Simulation summary

| Formula | Symmetry | Case | Functional | Remark | Result | observed |
|---|---|---|---|---|---|---|
| yttrium nickel zinc silicide Y₂NiZnSi₂ | No. 25 | P = 2.5 GPa | HSEsol | - | volume per atom 18.1 A^3/atom | - |
| TaMo7 | Im-3m | - | MACE-MPA-0 (machine-learned potential) | - | volume per atom 16.0 A^3/atom | - |
| Si₃Ge₂Sn | No. 156 | - | r²SCAN+SOC | - | volume per atom 23.2 A^3/atom | - |
| indium gallium nitride InGa₂N₃ | No. 44 | +1% biaxial strain parallel to (100) | PET-MAD-S 1.6 (machine-learned potential) | - | volume per atom 12.8 A^3/atom | - |
| intermetallic Ti₂W₅ | No. 166 | - | r²SCAN | without LO-TO splitting | highest optical phonon frequency at Γ 279 1/cm | - |
| Hf2RuPd | Fm-3m | - | r²SCAN | - | formation enthalpy -0.69 eV atom⁻¹ | - |
| cesium lutetium selenide CsLuSe₂ | No. 164 | - | PBEsol | - | formation enthalpy -1.65 eV atom⁻¹ | - |
| Li3BiSe3S | Cm | - | PBEsol | - | volume per atom 24.3 A^3/atom | - |
| intermetallic Ta₂Al | No. 139 | - | PBEsol | without LO-TO splitting | highest optical phonon frequency at Γ 309 1/cm | - |
| rock-salt BaSe | Fm-3m | - | LAK | - | volume per atom 37.8 A^3/atom | volume = 35.94 Å³/atom (diffraction) |
| cesium copper carbide CsCuC₂ | No. 123 | - | HSE06 | - | lowest q = 0 optical phonon frequency ν_opt (minus sign if imaginary) 32.35 1/cm | - |
| CaSiTeO₆ | No. 188 | ε = +4.5% along [0001], all other strain components zero | HSE06 | - | calculated smallest valence-to-conduction band gap at the same k-point 5.514 eV | - |
| germania | No. 46 | ε_[100] = +2%, uniaxial | PBEsol | - | elastic strain energy 1.188 meV per atom; stress along the uniaxial loading direction (positive for tension) 1.062 GPa | - |
| Sc2NiZn | Fm-3m | - | PBEsol+DMFT | - | largest lasting magnetic moment of any d shell in the paramagnetic regime 0.075 Bohr magnetons; largest equal-time local magnetic moment of any d shell 1.024 Bohr magnetons; quasiparticle mass enhancement 1/Z 1.104 | - |
| Hf2TiAg | P4/mmm | - | PBEsol | - | directionally averaged resistivity–mean free path product 14.86 10⁻¹⁶ Ω m²; in-plane ρ0 × λ (⊥ c) 12.29 10⁻¹⁶ Ω m²; bulk resistivity × MFP, c direction 25.56 10⁻¹⁶ Ω m²; νH 0.316; longitudinal sound velocity vl (polycrystalline) 4.107 km/s; transverse sound velocity vt of the polycrystalline aggregate 2.132 km/s | - |
| calcium lanthanum tin oxide CaLa₂SnO₆ | No. 146 | - | MACE-MPA-0 (machine-learned potential) | without LO-TO splitting | highest optical phonon frequency at Γ 566 1/cm | - |
| Na2HfZr3N6 | Cm | - | HSE06 | - | calculated electronic band gap 2.85 eV | - |
| MoSiB₄ | No. 191 | - | PBEsol | - | density of states within about 0.2 eV of the Fermi energy 0.477 states/eV per atom; modulus of rigidity (Hill average) 104.9 GPa; E_Hill 267.9 GPa; elastic stiffness c11 465.9 GPa; elastic stiffness c12 154.1 GPa; elastic stiffness c13 57.58 GPa | - |
| potassium aluminate | No. 33 | - | HSE06 | - | lowest q = 0 optical phonon frequency ν_opt (minus sign if imaginary) 66.49 1/cm | - |
| lithium fluorosulfonate | No. 12 | - | PBEsol0 | - | calculated electronic band gap 8.86 eV | - |
| K₂CuF₂Br₂ | No. 12 | - | BEEF-vdW | - | maximum spin magnetic moment on a single atom 0.589 Bohr magnetons | - |
| BaCuSiGe₂ | No. 107 | - | LAK | doubtful: it includes the strain energy of another functional's geometry | formation enthalpy -0.20 eV atom⁻¹ | - |
| intermetallic BaAu₂ZnIn | No. 22 | - | r²SCAN | - | volume per atom 24.7 A^3/atom | - |
| scheelite-type barium molybdate | - | ε_[100] = +2.4%, uniaxial | r²SCAN | - | static dielectric constant 9.5 | unstrained BaMoO4 (I41/a): static permittivity = 9.3 (ceramic, microwave frequency) |
| cadmium bismuth oxide Cd₄Bi₂O | No. 139 | - | PBEsol | - | density of states within about 0.2 eV of the Fermi energy 0.322 states/eV per atom | - |
| TaNbMo2 | C2/m | - | PBEsol | - | density of states within about 0.2 eV of the Fermi energy 0.668 states/eV per atom; average electron speed at the Fermi level 6.754 10⁵ m/s; modulus of rigidity (Hill average) 83.95 GPa; E_Hill 225.3 GPa; directionally averaged bare plasma frequency 8.003 eV; directionally averaged resistivity–mean free path product 6.619 10⁻¹⁶ Ω m² | - |
| CoRh4Ti5 | P4/mmm | - | PET-OMat-S (machine-learned potential) | - | volume per atom 14.6 A^3/atom | - |
| arsenic(III) oxide | No. 159 | - | PET-OMat-S+D3(BJ) (machine-learned potential) | - | volume per atom 14.7 A^3/atom | As2O3 (P21/c): volume = 15.30 Å³/atom (diffraction) |
| hcp Co | P63/mmc | -2% uniaxial strain along [1-100] | mBEEF | doubtful: this method may have relaxed the cell to another structure than the given one | density of states within about 0.2 eV of the Fermi energy 0.910 states/eV per atom; average electron speed at the Fermi level 4.758 10⁵ m/s; spin polarisation of the electronic states near the Fermi level -69.46 %; maximum spin magnetic moment on a single atom 1.976 Bohr magnetons; elastic strain energy -83.20 meV per atom; stress along the uniaxial loading direction (positive for tension) 13.15 GPa | unstrained Co (P63/mmc): ordered moment = 1.71 μB (powder, for Co) |
| intermetallic TaAuZn₂ | No. 225 | - | r²SCAN | - | crystallographic density Dx 13.62 g/cc; mean nearest-neighbour (NN) spacing 2.721 Å; unit-cell parameter a 6.283 Å; mean Ta-site bond distance (CN = 8) 2.721 Å | - |
| titanium vanadium tungsten nitride TiVW₂N₄ | No. 38 | - | PBEsol | - | resistivity ρ at 300 K 18.9 μΩ-cm | - |
| Ag₂CdTiSe₂Te₂ | No. 42 | - | PET-OMAD-S (machine-learned potential) | - | formation enthalpy -0.36 eV atom⁻¹ | - |